{"formula": "TaW₄GeSi₉", "sg": "I4mm, No. 107", "case": "-0.5% biaxial strain in the (001) plane", "xc": "DFT (PBE)", "volume [Å³ per atom]": 13.9}
{"formula": "stishovite (SiO₂)", "experimental value": "volume 7.77 Å³/atom (300 K, diffraction)", "xc": "rigid-ion Morse (force field)", "volume [Å³ per atom]": 8.4}
{"formula": "TaMoS₂Te₂", "sg": "P3m1, No. 156", "xc": "rev-vdW-DF2", "volume [Å³ per atom]": 22.3}
{"formula": "ordered Mg₀.₅Cd₀.₅S", "sg": "R3̄m, No. 166", "xc": "DFT (PBE)", "volume [Å³ per atom]": 19.4}
{"formula": "C14 Laves phase TiFe₂", "sg": "P6₃/mmc, No. 194", "case": "-3% biaxial strain in the (0001) plane", "experimental value": "unstrained TiFe2 (P63/mmc): volume 13.00 Å³/atom (diffraction)", "xc": "DFT (PBEsol)", "volume [Å³ per atom]": 11.6}
{"formula": "AlTaO₄", "sg": "C2/m, No. 12", "experimental value": "volume 11.73 Å³/atom (diffraction)", "xc": "MACE-MPA-0+D3(BJ) (machine-learned potential)", "volume [Å³ per atom]": 12.0}
{"formula": "Fe₂Co₃Pt", "sg": "Cmmm, No. 65", "case": "-2% biaxial strain in the (001) plane", "xc": "DFT (PBE)", "volume [Å³ per atom]": 12.2}
{"formula": "Mn₂PCl", "sg": "R3̄m, No. 166", "case": "at 3 GPa", "xc": "PET-OMat-S (machine-learned potential)", "volume [Å³ per atom]": 15.1}
{"formula": "Au", "experimental value": "volume 16.96 Å³/atom (diffraction)", "xc": "EAM (force field)", "volume [Å³ per atom]": 17.9}
{"formula": "wurtzite CdO", "sg": "P6₃mc, No. 186", "experimental value": "CdO (Fm-3m): volume 12.94 Å³/atom (diffraction)", "xc": "PET-OMat-S (machine-learned potential)", "volume [Å³ per atom]": 17.1}
{"formula": "Ti₂TaVC₄", "sg": "C2/m, No. 12", "case": "-4.5% biaxial strain in the (001) plane", "xc": "DFT (PBEsol)", "volume [Å³ per atom]": 9.3}
{"formula": "Ti₄PtSi₃", "sg": "Pm, No. 6", "case": "+3% uniaxial strain along [001]", "xc": "DFT (PBE)", "volume [Å³ per atom]": 15.9}